DFT results

- Nb2C [Pnma]: r2SCAN (remark: without LO-TO splitting) highest phonon wavenumber at q = 0 (without LO–TO splitting) 656 cm⁻¹
- PbTa4O11 [R32]: r2SCAN (remark: without LO-TO splitting) highest phonon wavenumber at q = 0 (without LO–TO splitting) 893 cm⁻¹
- Mg<sub>2</sub>MnVO<sub>6</sub> [P1, no. 1]: r2SCAN+U (remark: without LO-TO splitting) highest phonon wavenumber at q = 0 (without LO–TO splitting) 728 cm⁻¹
- Cd2Ta2O7 [Fd-3m]: r2SCAN (remark: without LO-TO splitting) highest phonon wavenumber at q = 0 (without LO–TO splitting) 921 cm⁻¹
- Ru2Sb3P [Pm]: r2SCAN (remark: without LO-TO splitting) highest phonon wavenumber at q = 0 (without LO–TO splitting) 372 cm⁻¹
- LiCuO2 [C2/m]: r2SCAN (remark: without LO-TO splitting) highest phonon wavenumber at q = 0 (without LO–TO splitting) 666 cm⁻¹
- Ba<sub>4</sub>GeP<sub>4</sub> [P-43n, no. 218]: r2SCAN+rVV10 (remark: without LO-TO splitting) highest phonon wavenumber at q = 0 (without LO–TO splitting) 326 cm⁻¹
- RuO(PO<sub>4</sub>) [C2/c, no. 15]: r2SCAN (remark: without LO-TO splitting) highest phonon wavenumber at q = 0 (without LO–TO splitting) 1080 cm⁻¹
- Gd<sub>2</sub>HfO<sub>5</sub> [Pnma, no. 62]: r2SCAN (remark: without LO-TO splitting) highest phonon wavenumber at q = 0 (without LO–TO splitting) 747 cm⁻¹
- K<sub>3</sub>VO<sub>3</sub>S [P2<sub>1</sub>/m, no. 11]: r2SCAN (remark: without LO-TO splitting) highest phonon wavenumber at q = 0 (without LO–TO splitting) 878 cm⁻¹
- BaRuO<sub>4</sub> [P2<sub>1</sub>/c, no. 14]: r2SCAN (remark: without LO-TO splitting) highest phonon wavenumber at q = 0 (without LO–TO splitting) 858 cm⁻¹
- arsenic pentasulfide [C2/c, no. 15]: r2SCAN+rVV10 (remark: without LO-TO splitting) highest phonon wavenumber at q = 0 (without LO–TO splitting) 542 cm⁻¹
- Rb<sub>2</sub>NaErF<sub>6</sub> [Fm-3m, no. 225]: r2SCAN (remark: has imaginary modes; without LO-TO splitting) highest phonon wavenumber at q = 0 (without LO–TO splitting) 513 cm⁻¹
- YIrO<sub>4</sub> [P2<sub>1</sub>/c, no. 14]: PBEsol+U (remark: without LO-TO splitting) highest phonon wavenumber at q = 0 (without LO–TO splitting) 721 cm⁻¹
- Li<sub>8</sub>TaO<sub>6</sub> [P-1, no. 2]: r2SCAN (remark: without LO-TO splitting) highest phonon wavenumber at q = 0 (without LO–TO splitting) 697 cm⁻¹
- bismuth diselenide [C2/m, no. 12]: r2SCAN+rVV10 (remark: without LO-TO splitting) highest phonon wavenumber at q = 0 (without LO–TO splitting) 284 cm⁻¹
- Fe<sub>4</sub>O<sub>3</sub>F<sub>5</sub> [Cmcm, no. 63]: r2SCAN+U (remark: without LO-TO splitting) highest phonon wavenumber at q = 0 (without LO–TO splitting) 711 cm⁻¹
- Sc<sub>6</sub>RhTe<sub>2</sub> [P-62m, no. 189]: r2SCAN (remark: has imaginary modes; without LO-TO splitting) highest phonon wavenumber at q = 0 (without LO–TO splitting) 258 cm⁻¹
- BiSeCl [Pnma]: r2SCAN+rVV10 (remark: without LO-TO splitting) highest phonon wavenumber at q = 0 (without LO–TO splitting) 216 cm⁻¹
- BaHfSeS<sub>2</sub> [P4/mmm, no. 123]: r2SCAN+rVV10 (remark: has imaginary modes; without LO-TO splitting) highest phonon wavenumber at q = 0 (without LO–TO splitting) 333 cm⁻¹
- Na2CO3 [C2/m]: r2SCAN (remark: has imaginary modes; without LO-TO splitting) highest phonon wavenumber at q = 0 (without LO–TO splitting) 1457 cm⁻¹ [experiment: Na2CO3 (C2/m): highest zone-centre phonon 1425 cm⁻¹ (film, 80 K, infrared absorption)]
- Y5W2O12 [C2/m]: r2SCAN+U (remark: has imaginary modes; without LO-TO splitting) highest phonon wavenumber at q = 0 (without LO–TO splitting) 825 cm⁻¹
- TbCu(SO4)(OH)3 [#62]: r2SCAN (remark: without LO-TO splitting) highest phonon wavenumber at q = 0 (without LO–TO splitting) 3737 cm⁻¹
- Ag<sub>3</sub>VS<sub>4</sub> [Pmn2<sub>1</sub>, no. 31]: r2SCAN (remark: without LO-TO splitting) highest phonon wavenumber at q = 0 (without LO–TO splitting) 473 cm⁻¹